First-principles data

## GeSiCSn [No. 156], neutral point defect $\mathrm{V_{Si}}$ (next to 1 C), 32-atom simulation cell
r²SCAN results
remark: doubtful
total magnetic moment per cell: 0.445 Bohr magnetons
largest single-site spin moment (m$_{max}$): 0.386 Bohr magnetons

## Tl$_{2}$ClBr [No. 166]
GGA-PBE results
remark: doubtful
harmonic average of the effective mass of holes over crystal directions: 0.382 m_0

## 1T-platinum diselenide
LDA (VWN) results
density of electronic states g(E) within roughly 0.2 eV on either side of the Fermi level: 0.249 states/eV per atom

## Ga$_{2}$InAsSb$_{2}$ (100) [No. 119], 8.3 Å thick film
GGA-PBEsol results
γ$_{surf}$: 0.42 J m-2

## TiTaSi$_{4}$ (010) [No. 11], 3.6 Å thick film
GGA-PBE results
workfunction: 4.38 eV

## GeSi$_{5}$ [No. 44]
LDA results
remark: doubtful: it includes the strain energy of another functional's geometry
heat of formation: 0.01 eV atom⁻¹

## Hf3TaC4 [P4/mmm]
r²SCAN results
cell volume per atom: 12.1 Å^3/atom

## VMoN$_{2}$ (11$\bar{2}$0) [No. 187], 6.9 Å thick film
GGA-PBE results
density of electronic states g(E) within roughly 0.2 eV on either side of the Fermi level: 0.568 states/eV per atom

## rock-salt ZrC [Fm-3m], Ta substituting for Zr, 1 in 16
GGA-PBEsol results
ΔE$_{sub}$: 0.19 eV

## wurtzite cadmium oxide [No. 186]
GGA-PBEsol results
unit cell dimension a: 3.638 Å
c-axis lattice parameter: 5.687 Å

## W$_{2}$Re$_{2}$S$_{4}$Te$_{3}$Se [No. 6]
PET-OMat-S (machine-learned potential) results
remark: doubtful: it includes the strain energy of another functional's geometry
energy relative to the composition-weighted average of WReS$_{2}$Se$_{2}$ and WReS$_{2}$Te$_{2}$ in their Pm forms: -7.688 meV atom⁻¹

## cubic CsO$_{4}$Cl (001), 16.2 Å thick film
GGA-PBEsol results
ionisation energy: 6.96 eV

## YbTe [Fm-3m], (001) surface, 12.5 Å film
r²SCAN results
workfunction: 2.91 eV

## rock-salt ZrN [Fm-3m], (001) surface, 11.4 Å film
rVV10 results
remark: doubtful: it includes the strain energy of another functional's geometry
γ$_{surf}$: 1.61 J m-2

## ScIn$_{3}$N$_{4}$ [No. 221]
WC results
remark: doubtful: it includes the strain energy of another functional's geometry
energy relative to the composition-weighted average of InN and ScN in their Fm$\bar{3}$m forms: 57.77 meV atom⁻¹

## half-Heusler LuAuSn (110), 7.0 Å thick film
r2SCAN+D3(BJ) results
density of electronic states g(E) within roughly 0.2 eV on either side of the Fermi level: 0.890 states/eV per atom

## ScAlN2 [C2/m], neutral Sc vacancy, 32-atom cell
LDA results
calculated maximum gap around the Fermi energy: 1.295 eV
calculated highest occupied to lowest unoccupied eigenvalue gap: 0.000 eV

## BiSbSTe$_{2}$ [No. 8]
LAK results
harmonic average of the effective mass of holes over crystal directions: 0.489 m_0

## InGa4Sb5 [Cm], Zn substituting for Ga (site 2 of 4), 1 in 12
GGA-PBEsol results
unit cell dimension a: 14.52 Å
b: 4.350 Å
c-axis lattice parameter: 10.71 Å
⟨d⟩ from the doped site to its 4 NNs: 2.605 Å
volume change per atom: -0.708 %

## tin(IV) pyrophosphate [No. 2], point defect $\mathrm{As_{O}}$ (site 5 of 7), site fraction 1/28
GGA-PBE results
total magnetic moment per cell: 1 Bohr magnetons
largest single-site spin moment (m$_{max}$): 0.320 Bohr magnetons

## Ni [Fm-3m], (111) surface, 10.0 Å film
GGA-PBE results
net spin moment: 0.65 μB per atom

## Rb$_{2}$AgBiBr$_{6}$ [No. 123]
GGA-PBEsol results
cell volume per atom: 35.6 Å^3/atom

## Hf$_{2}$VC$_{3}$ [No. 12]
PET-OMat-S (machine-learned potential) results
bulk modulus B$_{0}$: 244 GPa

## W$_{3}$Mo$_{2}$ (100) [No. 12], 12.8 Å thick film
r²SCAN results
calculated band gap: 0.00 eV

## Al$_{2}$BN$_{3}$ (100) [No. 36], 4.5 Å thick film
GGA-PBE results
calculated direct gap E$_{g}$,dir: 1.730 eV

## cesium aluminate [No. 227]
PBE0@PBE results
calculated maximum gap around the Fermi energy: 6.694 eV
calculated highest occupied to lowest unoccupied eigenvalue gap: 6.694 eV

## Li$_{2}$Cu$_{2}$SeTe [No. 99], point defect $\mathrm{As_{Te}}$, site fraction 1/4
WC results
remark: doubtful: it includes the strain energy of another functional's geometry
ΔE$_{sub}$: 0.26 eV

## θ-Al2O3 [C2/m]
PET-OMat-S (machine-learned potential) results
cell volume per atom: 9.6 Å^3/atom
expt.: volume 9.37 Å³/atom (diffraction)

## In$_{2}$Ga$_{2}$SSe$_{3}$ [No. 156], point defect $\mathrm{Hg_{Ga}}$ (next to 1 Ga and 3 Se), site fraction 1/8
PET-OMat-S+D3(BJ) (machine-learned potential) results
ΔE$_{sub}$: 1.19 eV

## LiGaS2 [I-42d]
WC results
harmonic average of the effective mass of holes over crystal directions: 0.561 m_0

## KCuZrS$_{3}$ [No. 63], point defect $\mathrm{Pb_{Cu}}$, site fraction 1/6
GGA-PBE results
unit cell dimension a: 3.747 Å
b: 14.54 Å
c-axis lattice parameter: 10.15 Å
⟨d⟩ from the doped site to its 4 NNs: 2.679 Å
volume change per atom: 4.444 %

## HgCdS$_{2}$ [No. 8], point defect $\mathrm{Cu_{Cd}}$ (site 2 of 3), site fraction 1/9
GGA-PBE results
unit cell dimension a: 15.47 Å
b: 4.188 Å
c-axis lattice parameter: 9.952 Å
⟨d⟩ from the doped site to its 4 NNs: 2.336 Å
volume change per atom: -2.169 %